{"compound": "NaCl-type ILi", "method": "GW (G0W0@LDA)", "computed direct band gap [eV]": 5.942, "lab value": "band gap 6.0 eV"}
{"compound": "4H-CSi", "space_group": "#186", "system": "-2.4% biaxial strain in the (0001) plane", "method": "r²SCAN", "computed direct band gap [eV]": 3.690, "lab value": "unstrained CSi (cubic, F-43m): smallest direct gap 6.0 eV (300 K)"}
{"compound": "Ca2NH", "space_group": "P-3m1", "system": "-1% uniaxial strain along [0001]", "method": "GW (G0W0@PBE)", "computed direct band gap [eV]": 2.569}
{"compound": "GeO6SnZn2", "space_group": "#146", "system": "+2.25% biaxial strain in the (0001) plane", "method": "GLLB-SC", "computed direct band gap [eV]": 3.585}
{"compound": "In7AlN8", "space_group": "Pm", "method": "HSE06", "computed direct band gap [eV]": 1.023}
{"compound": "Cl6Na2Pt", "space_group": "#225", "method": "GW (G0W0@PBE)", "computed direct band gap [eV]": 3.756}
{"compound": "elpasolite Cl6Cs2NaSc", "method": "HSE06", "computed direct band gap [eV]": 5.639}
{"compound": "Y2TaNbO8", "space_group": "P2", "system": "+1.5% uniaxial strain along [010]", "method": "PBE", "computed direct band gap [eV]": 3.826}
{"compound": "MoSeTe", "system": "atomically thin sheet", "method": "LDA", "computed direct band gap [eV]": 1.230}
{"compound": "BP", "space_group": "#187", "method": "HSE06", "computed direct band gap [eV]": 1.245, "lab value": "BP (F-43m): smallest direct gap 4.25 eV (film, photo- and electroreflectance)"}
{"compound": "Na3O4Sb", "space_group": "#218", "system": "+2% biaxial strain in the (111) plane, other dimensions held", "method": "PBEsol", "computed direct band gap [eV]": 2.211}
{"compound": "Sn2CSi5", "space_group": "Cmm2", "system": "at 3 GPa", "method": "PBE0", "remark": "doubtful: the k-points may have missed a band edge, or a crossing of bands", "computed direct band gap [eV]": 0.431}
{"compound": "GeO4Si", "space_group": "#9", "system": "+2% biaxial strain in the (100) plane", "method": "BLYP", "computed direct band gap [eV]": 4.650}
{"compound": "cubic perovskite O3PbSn", "method": "rSCAN", "computed direct band gap [eV]": 3.328, "lab value": "O3PbSn (Fd-3m): band gap 2.8 eV (powder, UV-vis diffuse reflectance)"}
{"compound": "Ge7SeTe6", "space_group": "#146", "method": "SCAN", "computed direct band gap [eV]": 0.779}
{"compound": "AlN3Sc2", "space_group": "#164", "method": "GW (G0W0@PBEsol)", "computed direct band gap [eV]": 3.041}
{"compound": "Mn2SeTe", "space_group": "#187", "system": "+1.6% biaxial strain in the (0001) plane", "method": "PBE", "remark": "doubtful: the gap is so narrow that the bands may be crossed or inverted", "computed direct band gap [eV]": 0.413, "lab value": "Mn2SeTe (alloy, P63mc): band gap 2.7 eV (film, UV-visible optical transmission)"}
{"compound": "ZrHfS4", "space_group": "P-4m2", "method": "HSE06@PBE", "computed direct band gap [eV]": 1.872}
{"compound": "CdS2Se2Zn3", "space_group": "#156", "method": "HSE06@PBE", "computed direct band gap [eV]": 1.592}
{"compound": "Cd4SeTe3", "space_group": "Cm", "system": "+2.4% biaxial strain in the (100) plane", "method": "PW91", "computed direct band gap [eV]": 0.373}
{"compound": "HfPtSe4", "system": "atomically thin sheet", "method": "PBEsol", "computed direct band gap [eV]": 0.657}
{"compound": "Mo4SSe3Te4", "space_group": "#6", "system": "-0.8% uniaxial strain along [010]", "method": "rev-vdW-DF2", "computed direct band gap [eV]": 0.921}
{"compound": "WZ AsGa", "method": "HSEsol", "computed direct band gap [eV]": 1.188, "lab value": "AsGa (F-43m): band gap 1.42 eV (300 K, bulk)"}
{"compound": "O10Ti2Zr3", "space_group": "#139", "system": "at 1.5 GPa", "method": "PBE", "computed direct band gap [eV]": 1.461}
{"compound": "BInN3Sc", "space_group": "#164", "method": "HSE06", "computed direct band gap [eV]": 2.012}
{"compound": "Ag2AlInTe4", "space_group": "#82", "method": "HSE06@PBE", "computed direct band gap [eV]": 1.389}
{"compound": "MgZnSSe", "space_group": "P3m1", "system": "+1.6% uniaxial strain along [0001], other dimensions held", "method": "PBEsol", "computed direct band gap [eV]": 1.743}
{"compound": "double perovskite Ba2CaO6Te", "system": "at 12 GPa", "method": "PBE0@PBE", "computed direct band gap [eV]": 6.666}
{"compound": "MgCd4Se2Te3", "space_group": "I-4m2", "system": "+1.5% uniaxial strain along [110]", "method": "HSEsol", "computed direct band gap [eV]": 1.513}
{"compound": "AsB6N5", "space_group": "#155", "system": "at 4.5 GPa", "method": "GFN1-xTB (tight binding)", "computed direct band gap [eV]": 1.988}
{"compound": "SiGe7", "space_group": "P3m1", "method": "HSE06", "computed direct band gap [eV]": 0.615}
{"compound": "GaN", "method": "r²SCAN", "computed direct band gap [eV]": 2.306, "lab value": "band gap 3.5 eV (wurtzite)"}